First-principles data

AlB2-type ScB<sub>2</sub> by rVV10 => theoretical band gap 0.00 eV; vs experimental value: band gap = 0 eV (a metal, no gap)
TaW<sub>3</sub>Mo<sub>4</sub> in Pmmm, under biaxial strain of +0.75% in the (100) plane by PBEsol (remark: doubtful) => E(ε) − E(0) 3.304 meV per atom
ordered Mg<sub>0.25</sub>Zn<sub>0.75</sub>Se<sub>0.5</sub>Te<sub>0.5</sub> in P3m1, 8 GPa by PET-OMat-S+D3(BJ) (machine-learned potential) (remark: without LO-TO splitting) => ω<sub>max</sub>(Γ) 380 cm-1
MgCdZnS3 in P3m1, -3.6% biaxial strain in the (0001) plane by HSEsol => theoretical band gap 2.62 eV
V2YDyO8 in I-4m2, No. 119 by HISS => net magnetization 0.42 μB/atom
MgZr<sub>6</sub>Sn in P-6m2 by r2SCAN => formation energy per atom -0.20 eV atom⁻¹
MoGeO<sub>2</sub> in C2/m by LDA => average band velocity magnitude at E<sub>F</sub> 6.150 10⁵ m/s, G<sub>Hill</sub> 87.45 GPa, Young's modulus (Voigt–Reuss–Hill average) 224.1 GPa, isotropic Poisson ratio (VRH) 0.281, polycrystalline longitudinal sound velocity 6.284 km s⁻¹, transverse wave speed c<sub>T</sub> in a polycrystalline solid 3.465 km s⁻¹
TaNi<sub>2</sub>Si<sub>2</sub> in I4/mmm, 10 GPa by r2SCAN-L => density of states within about 0.2 eV of the Fermi energy 0.484 states/eV per atom
TiTaCr<sub>4</sub> in F-43m, under biaxial strain of -2% in the (110) plane by SCAN+rVV10 => density of states within about 0.2 eV of the Fermi energy 0.573 states/eV per atom, E(ε) − E(0) 12.15 meV per atom, mean in-plane stress (negative in compression) -7.364 GPa
V<sub>8</sub>Ir in I4/mmm by PBEsol (remark: without LO-TO splitting) => ω<sub>max</sub>(Γ) 343 cm-1
SnPbGe2Si8 in P1 by MN15 => theoretical E<sub>g</sub> (direct) 2.134 eV
Cs4Au3Ag in Pmm2 by rev-vdW-DF2 => cell volume per atom 41.1 Å^3/atom
NbFe<sub>4</sub>Pd in F-43m by WC => net magnetization 1.18 μB/atom
Ba2AgCuAl6 in R-3m by HSE06 => density of states within about 0.2 eV of the Fermi energy 0.294 states/eV per atom
BaPdO<sub>3</sub> in P6<sub>3</sub>22, fixed CaPdO<sub>3</sub> cell by HSE06 => theoretical band gap 3.43 eV
KCl2 in I4/mmm by RS-DDH+SOC => theoretical E<sub>g</sub> (direct) 5.077 eV
zinc-blende CdSe in F-43m, under biaxial strain of +3% in the (111) plane by PBEsol => cell volume per atom 29.1 Å^3/atom; vs experimental value: unstrained CdSe (P63mc): volume = 28.05 Å³/atom (diffraction)
BaCuSn in Imm2 by PBEsol => formation energy per atom -0.38 eV atom⁻¹
Ag<sub>2</sub>MnZrSe<sub>4</sub> in Fmm2 by r2SCAN => polycrystalline longitudinal sound velocity 3.462 km s⁻¹, transverse wave speed c<sub>T</sub> in a polycrystalline solid 1.289 km s⁻¹, Debye temperature (elastic) 145.1 K
TaWMo<sub>2</sub>As<sub>4</sub> in Pmm2 by PET-MAD-S 1.6 (machine-learned potential) => cell volume per atom 16.5 Å^3/atom
LuAl<sub>2</sub>N<sub>3</sub> in Imm2 by r2SCAN => min. optical phonon freq. at Γ (imag. as negative) 162.8 cm-1, ⟨ε<sub>∞</sub>⟩ 5.150, directionally averaged long-wavelength refractive index 2.269
CsKAg2ZrS4 in P2 by DD-RSH-CAM => theoretical band gap 3.81 eV
B3NP2 in Imm2 by AM05 => hole conductivity effective mass (directional harmonic mean) 0.280 m_0
AlNb2Mo3 in Cmmm by r2SCAN+SOC => cell volume per atom 16.2 Å^3/atom